With r2SCAN, we obtain for ordered Zn$_{0.5}$Cd$_{0.5}$InGaSe$_2$Te$_2$ in No. 5 a volume of 30.4 Å³/atom.

Calculations on Ti4Rh4As3P in P-43m with r2SCAN yield a volume of 16.5 Å³/atom.

Calculations on La$_3$Ag$_2$NiSn$_3$ in No. 189 with PBEsol yield a volume of 23.9 Å³/atom.

With SevenNet-l3i5+D3(BJ) (machine-learned potential), we obtain for La$_2$Si$_2$O$_7$ in No. 12 a volume of 14.7 Å³/atom. Experimentally, La2Si2O7 (P-1) has a volume of 13.17 Å³/atom (diffraction).

With PET-MAD-S 1.6+D3(BJ) (machine-learned potential), we obtain for ScPoBr in No. 59 a volume of 31.5 Å³/atom.

With PBEsol, we obtain for Hf$_4$C$_2$AsS in No. 187 a volume of 15.0 Å³/atom.

With PBEsol, we obtain for CuCd$_2$AlSe$_4$ in No. 82 a volume of 24.5 Å³/atom.

Calculations on BaMnFeP$_2$ in No. 119 with PBEsol yield a volume of 17.4 Å³/atom.

Calculations on Fr2As3 in Fmmm with PBEsol yield a volume of 40.4 Å³/atom.

With PET-OMat-S (machine-learned potential), we obtain for Y6Ir3Co2NiZn3 in Imm2 a volume of 19.4 Å³/atom.

Calculations on BaSrAg$_6$In in No. 156 with OFR2 yield a volume of 23.3 Å³/atom.

With PET-MAD-S 1.6 (machine-learned potential), we obtain for ordered Ba$_{0.5}$Sr$_{0.25}$Ca$_{0.25}$Se$_{0.5}$S$_{0.5}$ in No. 10 a volume of 30.7 Å³/atom.

Calculations on Ti$_3$Ir$_2$NiGa$_3$ in No. 189 with MACE-MPA-0 (machine-learned potential) yield a volume of 14.7 Å³/atom.

Calculations on Tl2Pb2Se3 in C2/m with PBEsol yield a volume of 29.7 Å³/atom.

Calculations on CsRbAuCl in R3m with PBEsol yield a volume of 40.3 Å³/atom.

With PBEsol, we obtain for WMn$_2$Al in No. 225 a volume of 12.5 Å³/atom.